DFT results

C15 UAl2, +1.6% axial strain in the [001] direction / PET-OMat-S (machine-learned potential) / atomic volume 19 Å^3/atom
CS2 (P4_2/mnm) / LAK / calculated band gap 3.2 eV
YSi2 (C2/m) / PET-MAD-S 1.6 (machine-learned potential) / atomic volume 20 Å^3/atom; vs experiment: YSi2 (P6/mmm): volume 17.71 Å³/atom (diffraction)
TaW5Re (Fmm2) / GGA-PBEsol / Debye temperature derived from elastic moduli 354.2 K
Sc3Au2Al2Zn2 (Cm) / optB88-vdW / DOS within ~0.2 eV of EF 0.611 states/eV per atom
Al3P2As (P3m1), pressurized to 1 GPa / optB88-vdW / atomic volume 21 Å^3/atom
Cu2NiSn (P4/mmm), -4.5% axial strain in the [110] direction / r²SCAN+rVV10 / atomic volume 13 Å^3/atom; vs experiment: unstrained Cu2NiSn (Fm-3m): volume 13.26 Å³/atom (diffraction)
Al2TeSe, 2D slab / HSE / calculated smallest direct gap 2.778 eV / average in-plane Young's modulus of the sheet 67.03 N/m
MgCu2SnTe4 (I-42m) / PET-OMat-S+D3(BJ) (machine-learned potential) / atomic volume 29 Å^3/atom
GaAlPBi (Pmn2_1) / r²SCAN+rVV10 / formation energy per atom -0.2 eV atom⁻¹
delafossite CuInO2, strained +4.5% in shear between [1-100] and [11-20] / HLE16 (remark: doubtful) / reciprocal of the direction-averaged inverse hole effective mass 3.140 m0
Al4TeSe2S (P3m1) / PBEsol+D3(BJ) (remark: doubtful: it includes the strain energy of another functional's geometry) / formation energy per atom -0.6 eV atom⁻¹